Calculated properties

PET-OMat-S (machine-learned potential) run on YNbGe (#139) finished: volume = 21.2 Å³/atom
GGA-PBEsol run on Ta (#225) finished: volume = 18.2 Å³/atom; vs measured: Ta (P-421m): volume 18.34 Å³/atom (diffraction)
r²SCAN run on Ag (#229), under 10 GPa finished: volume = 16.1 Å³/atom; vs measured: Ag (Fm-3m) at ambient pressure: volume 17.05 Å³/atom (293 K, diffraction)
PET-OMat-S+D3(BJ) (machine-learned potential) run on H5NCl2 (#44) finished: volume = 13.6 Å³/atom
r2SCAN+D3(BJ) run on C2H6Cl5TaTe (#36), under 2 GPa finished: volume = 15.6 Å³/atom; vs measured: C2H6Cl5TaTe (Cmc21) at ambient pressure: volume 17.25 Å³/atom (100 K, diffraction)
r²SCAN run on TaPd9Ga2 (P4/mmm) finished: volume = 14.9 Å³/atom
r²SCAN run on Cr (Pm-3n) finished: volume = 11.3 Å³/atom; vs measured: Cr (Im-3m): volume 11.99 Å³/atom (diffraction)
GGA-PBEsol run on Ca3Ag4In2 (C2/m), +2.4% uniaxial strain along [100] finished: volume = 23.9 Å³/atom
mBEEF run on HfTi5Sn4 (P4/m) finished: volume = 19.5 Å³/atom
LDA run on CoW (#221) (remark: not the ground state; doubtful) finished: volume = 12.6 Å³/atom
HSE06+D3 run on InSe (#12) finished: volume = 28.2 Å³/atom
r2SCAN+D3(BJ) run on ZrTaSn2S8 (#10), (100) in-plane biaxial strain of -1.2% finished: volume = 22.2 Å³/atom
HSE run on Nb11W (#71), under 10 GPa finished: volume = 16.8 Å³/atom
GGA-PBEsol run on CuAg3Zn2Si2S8 (#1), +1% axial strain in the [010] direction finished: volume = 19.5 Å³/atom
GGA-PBEsol run on FeTi2S4 (#227), under 4 GPa finished: volume = 16.5 Å³/atom
MACE-MPA-0 (machine-learned potential) run on HfTiAu2Cu2In2 (#82) finished: volume = 18.0 Å³/atom